Q: What does PBE0-D3(BJ)//ωB97X-D3(BJ) give for gaseous cyclopentanone?
A: The first vertical ionization energy is 9.14 eV and the IP_ad is 8.99 eV.

Task: estimate the HSE06 result for a nitrogen interstitial defect in alpha-Al2O3 (charge +2, spin 1/2, about C1 symmetry, nucleus: O with 1 N at 1.37 Å and 3 Al at 1.97 to 2.15 Å, 1.37 Å from the atom with the most spin) (remark: a lower, rearranged state exists).
Answer: ¹⁷O HFC principal value A_ii (lowest in magnitude) 3.14 MHz, ¹⁷O HFC principal value A_ii (second largest in magnitude) 6.40 MHz, principal component of A(¹⁷O) with the largest absolute value -42.2 MHz and core correction A_1c to the ¹⁷O Fermi-contact hyperfine coupling 9.73 MHz

Q: What does r2SCAN-D4//PBE0-D3(BJ) give for the gas-phase reaction GaMe2(CH2SiMe3) → GaMe2 + CH2SiMe3 (remark: not checked against measurements)?
A: The bond-breaking enthalpy at 298 K is 298.9 kJ mol⁻¹.

Task: estimate the r²SCAN result for vacancy-mediated migration of aluminum in CTa (Fm-3m) (C-site substitutional–vacancy pair, vacancy also on the C site) (remark: not checked against measurements; activation energies built on it missed their lab check).
Answer: activation energy for migration in three dimensions 2.29 eV and energy of the highest solute–vacancy exchange transition state above the lowest-energy solute–vacancy pair 2.14 eV

Task: estimate the r2SCAN + T-matrix and Boltzmann transport result for chlorine on a lattice site in c-Si ([defect] = 1×10²⁰ cm⁻³, q = +1, ignoring scattering from mobile carriers) (remark: this method missed its lab check on dopants that give free carriers; rough, as its electronic state depends on the k-points; rough, as an atom is too loosely held to be harmonic; its structure depends on the supercell's size).
Answer: mean phonon-defect scattering rate τ⁻¹ at a frequency of 1 THz 0.89 ns⁻¹, mean phonon-defect scattering rate τ⁻¹ at a frequency of 1.5 THz 9.6 ns⁻¹, mean phonon-defect scattering rate τ⁻¹ at a frequency of 2 THz 430 ns⁻¹, mean phonon-defect scattering rate τ⁻¹ at a frequency of 3 THz 150 ns⁻¹, mean phonon-defect scattering rate τ⁻¹ at a frequency of 4 THz 170 ns⁻¹ and mean phonon-defect scattering rate τ⁻¹ at a frequency of 6 THz 120 ns⁻¹

Task: estimate the B2GP-PLYP-D3(BJ)//ωB97X-D3(BJ) result for the gas-phase dissociation Zn(OiPr) → Zn + OiPr (remark: not checked against measurements).
Answer: bond cleavage energy at 0 K 1.34 eV

Experiment gives InLuPd2 (Fm-3m) a = 6.635 Å (powder X-ray diffraction).
Task: estimate the PBEsol result for Heusler InLuPd2.
Answer: length of lattice vector a 6.615 Å

Task: estimate the r2SCAN+rVV10 on rescaled rev-vdW-DF2 geometries result for a layer of atomic F on the W(110) surface (F areal density 5.3 atoms nm⁻²) (remark: the same calculation in rev-vdW-DF2 missed its lab check on pure metals).
Answer: mean adsorption energy per F atom (F taken from gaseous HF minus ½ H2, negative if exothermic) -1.39 eV

Task: estimate the r2SCAN+rVV10//rev-vdW-DF2 result for the dissociation of adsorbed CH3CCHCCH3 into adsorbed CH3CCHCCH2 and H on the Al/Ni-terminated NiAl(110) surface (remark: not checked against measurements).
Answer: reaction energy with each species adsorbed separately -0.20 eV

Q: What does r²SCAN give for a Zn atom (with a share of the trapped electrons; neighbours O at 1.95, 1.99 and 2.03 Å; nearest metal Ga at 2.47 Å; 1.5 Å from the defect) at an O vacancy holding one H (charge -1; as H on metal; the missing O was bonded to 2 Ga and 1 Zn; nearest metals Zn at 1.5 Å, Ga at 1.7 Å, Ga at 2.1 Å, In at 3.3 Å and In at 3.8 Å) in low-density a-InGaZnO4 (ρ = 5.24 g/cm³) (remark: not checked against measurements; a learned potential made the glass; metals trap two of the electrons, and in HSE06 such forms are almost never as stable as charge +1; without the cell's charged background, about 0.2 eV higher per unit of positive charge; with the core hole its sign may differ)?
A: The ΔE_B(Zn 1s, initial state) with respect to the pristine-film Zn average is 0.18 eV and the Zn 1s BE shift (initial state only, same atom, defective minus pristine) is 0.36 eV.

Task: estimate the ωB97M-V//ωB97X-D3(BJ) result for the reaction OsO2F2⁺(g) → OsO2F⁺(g) + F(g) (remark: not checked against measurements).
Answer: E_diss at 0 K 3.06 eV

Q: What does transition-state theory on r2SCAN+rVV10 give for the reaction [C6H17N2Si]* + Ru(EtCp)2 → EtCp* + [C6H17N2Si]Ru(EtCp)* (Ru(EtCp)2 = bis(ethylcyclopentadienyl)ruthenium) at a full inhibitor layer of bis(dimethylamino)dimethylsilane (bound by SiMe2(NMe2)2 → SiC6H17N2* + ½ H2; 0.7 per nm²) on bare Co(0001) (1.47 nm² cell, gas at 10 Pa) (remark: not checked against measurements; from a constrained structure, not a true saddle; the product can fall back, so it assumes a further step that takes 1 s; with estimated vibrations)?
A: The log10(net TOF / s⁻¹) at 150 °C, without competing reactions is -16.9, the log10(net TOF / s⁻¹) at 250 °C, without competing reactions is -14.3 and the log10(net TOF / s⁻¹) at 350 °C, without competing reactions is -13.9.

Task: estimate the DD-RSH-CAM result for In on Ge's site in α-quartz GeO2 (P3121).
Answer: In–O nearest-neighbour bond length for charge +3 1.94 Å, displacement of In from the lattice site in charge state +3 2.05 Å, In–O nearest-neighbour bond length for charge 0 1.95 Å, displacement of In from the lattice site in charge state 0 0.48 Å, In–O nearest-neighbour bond length for charge -1 1.99 Å and displacement of In from the lattice site in charge state -1 0.14 Å

Q: What does scalar-relativistic PBE0 give for the Sr–Pt pair (neutral atoms, isolated) (lowest-energy electronic solution found, head-on encounter, energy as E_CM) (remark: not checked against measurements)?
A: The internuclear separation at closest approach for E = 300 eV is 0.952 Å, the internuclear separation at closest approach for E = 1000 eV is 0.712 Å and the internuclear separation at closest approach for E = 3000 eV is 0.521 Å.

Task: estimate the RPBE result for the (102) twin boundary in C54 TiSi2 (with a the shortest axis and c the longest) (remark: not checked against measurements; the work of separation may be too high; may not be converged).
Answer: W_sep (work of separation) 2.59 J m⁻²

Q: What does PBE0-D3(BJ)//ωB97X-D3(BJ) give for the gas-phase dissociative ionization e⁻ + SnF4(PMe3) → SnF4 + PMe3⁺ + 2 e⁻ (remark: not checked against measurements)?
A: The thermochemical reaction threshold ΔE(0 K) is 9.07 eV.

Q: What does ωB97M-V//PBE0-D3(BJ) give for the gas-phase reaction Al(N(CH3)2)2Cl → AlH(N(CH3)2)Cl + CH3NCH2 (remark: not checked against measurements)?
A: The enthalpy change for the reaction at 298 K is 166.1 kJ mol⁻¹.

Q: What does rev-vdW-DF2//r2SCAN+rVV10 give for benzaldehyde adsorbed on amorphous Si2N2O with 1.7 NH2, 3.4 OH and 3.4 NH per nm² (undissociated, 0.85 molecules/nm²) (remark: not checked against measurements; one small patch, and a learned potential made the glass; the surface is metastable, as it has a lower form)?
A: The adsorption energy (negative if bound) is -0.80 eV.

Q: What does r2SCAN on HSE06 geometries give for a defect pair of a gallium-site vacancy and a phosphorus-site vacancy in zinc-blende GaP (F-43m) (charge +1, spin 1/2, about Cs symmetry, nucleus: P with 3 Ga at 2.31 to 2.34 Å, 3.6 Å from the atom with the most spin, mean of 2 alike) (remark: the isotropic part lacks core polarization)?
A: The A_iso(³¹P) is 141 MHz and the ³¹P anisotropic hyperfine coupling constant b (A∥ = a + 2b) is 20.2 MHz.

Task: estimate the PBE0-D3(BJ)//ωB97X-D3(BJ) result for the gas-phase dipolar dissociation e⁻ + InF → In⁺ + F⁻ + e⁻ (remark: not checked against measurements).
Answer: thermochemical reaction threshold ΔE(0 K) 7.82 eV

Task: estimate the a collision-limit estimate on CCSD(T)//PBE0-D3(BJ) result for the gas-phase reaction Ba(dmap)2 → Ba(dmap) + dmap (dmap: 1-dimethylamino-2-propoxo) (remark: not checked against measurements).
Answer: upper-bound log10 k(p→∞) at 200 °C, with k in s⁻¹ -27.4, upper-bound log10 k(p→∞) at 300 °C, with k in s⁻¹ -18.9 and upper-bound log10 k(p→∞) at 400 °C, with k in s⁻¹ -12.9

Q: What does optB88-vdW//rev-vdW-DF2 give for Si2Cl6 adsorbed on Ni-terminated δ-Ni2Si(100) (axes b < a < c) (remark: the same calculation in rev-vdW-DF2 missed its lab check on binding energies)?
A: The G_ads (harmonic), 10 Pa, 200 °C is 0.17 eV, the G_ads (harmonic), 10 Pa, 300 °C is 0.44 eV and the G_ads (harmonic), 10 Pa, 400 °C is 0.70 eV.

Task: estimate the r2SCAN+rVV10 result for Y/F co-doped SrTiO3 perovskite (1 Y replacing Ti and 1 F replacing O per 8 f.u.) (lowest-energy configuration found, zero stress, space group P1, pseudocubic axes with a ≤ b ≤ c) (remark: not checked against measurements; omits the quantum motion that keeps real SrTiO3 non-polar; includes local shifts around the defects).
Answer: polar displacement parallel to a averaged over titanium sites 0.073 Å, avg. Ti polar shift ∥ b 0.087 Å and polar displacement parallel to c averaged over titanium sites 0.085 Å

Q: What does scalar-relativistic r2SCAN give for an isolated pair of neutral Li and Lu atoms (lowest electronic state found)?
A: The energy of the second-lowest electron configuration found relative to the lowest at r = 0.125 Å is 0.19 eV, the energy of the second-lowest electron configuration found relative to the lowest at r = 0.15 Å is 0.08 eV, the energy of the second-lowest electron configuration found relative to the lowest at r = 0.2 Å is 0.69 eV, the energy of the second-lowest electron configuration found relative to the lowest at r = 0.25 Å is 0.96 eV, the energy of the second-lowest electron configuration found relative to the lowest at r = 0.3 Å is 0.62 eV and the energy of the second-lowest electron configuration found relative to the lowest at r = 0.35 Å is 0.19 eV.

Q: What does HSE06 on r2SCAN+rVV10 geometries give for a proton bound to O at the head-to-tail 90° domain wall on (011) in polar orthorhombic (Pca21) HfO2 (a twin that exchanges b and c, by the operation (a,c,b), charge +1, defect at (0.25, 0.75, 0.75) of the non-polar parent's cell, 3-fold O site, one defect per 74 Å² of wall) (remark: not checked against measurements; the periodic cell distorts the wall's potential step; uncorrected for its images' field, which can attract the wall)?
A: The abs(E_domain 1 − E_domain 2) of the defect is 0.004 eV.

Q: What does HSE06 give for a nickel interstitial defect in 2H-MoSe2 (P63/mmc)?
A: The Ni–Se nearest-neighbour bond length for charge +1 is 2.27 Å.

Task: estimate the PBEsol result for one Mo atom adsorbed on two Co monolayers grown pseudomorphically on Cu(111) (remark: the added element's arrangement is assumed).
Answer: d(ad–Co), shortest, most stable site 2.18 Å, adatom height at the lowest-energy site, relative to the outermost atom of the clean surface 1.51 Å, Bader charge in the most favourable adsorption site 0.42 e, abs(m_s) of the adatom from Hirshfeld partitioning, lowest-energy adsorption site 0.75 μ_B and energy cost of moving from the fcc to the hcp hollow -0.413 eV

Q: What does TASK on r2SCAN+rVV10 geometries give for a shorted capacitor of wurtzite Al0.67Sc0.33N (0001) between Pt(111) electrodes (8 cation planes thick, ordered alloy with zigzag chains of the rarer cation, fcc Pt strained to fit the film, abrupt single-domain model, with Al in place of all the outermost cations at its top interface, at the bottom electrode) (remark: the same calculation in r2SCAN+rVV10 missed its lab check; includes any change in the interface's bonding)?
A: The change in electron Schottky barrier height on polarization reversal (P away from minus toward the electrode) is -0.47 eV.

Q: What does r²SCAN give for Cd-substituted polar orthorhombic Hf0.5Zr0.5O2 with Cd on 3.12% of cation sites and 1.56% of the O sites vacant to compensate it (stress-free cell, one SQS of composition Zr16Hf15CdO63, uniform +P to -P reversal, polar ↔ spacer layers) (remark: the same calculation in r2SCAN+rVV10 missed its lab check; another path to the same state is lower; real films switch at far lower fields)?
A: The forward-switching intrinsic E_c, from the steepest gradient of the energy–polarization path is 14.0 MV/cm and the intrinsic switching field from the maximum slope of the energy path, backward is 13.4 MV/cm.

Task: estimate the r2SCAN+rVV10//rev-vdW-DF2 result for NH2* + O* → NH* + OH* on Pt(111) (remark: not checked against measurements).
Answer: reaction energy with each species adsorbed separately -0.08 eV

Q: What does r2SCAN+rVV10 give for an isolated HfO2(110) slab of 5 cation layers cleaved from the bulk polar orthorhombic Pmn21 phase (2 O removed from each face of the 47 Å² slab cell with 2 F added for each one, indexed using cell edges of 3.4, 5.1 and 3.8 Å) (remark: not checked against measurements)?
A: The average surface M–O_4c bond length is 2.19 Å and the average Bader charge of 4-fold coordinated surface O is -1.34 e.

Q: What does r2SCAN+rVV10 give for lone Rh atom on a substrate-free pristine 1H-MoTe2 single layer (remark: this method missed its lab check)?
A: The binding strength at the deepest site, measured from the isolated atom (positive if bound) is 4.06 eV, the energy at the penetration transition state, referenced to the free atom is -2.25 eV, the energy at the most stable site relative to bulk Rh is 1.73 eV and the energy at the through-sheet saddle point with respect to bulk rhodium is 3.54 eV.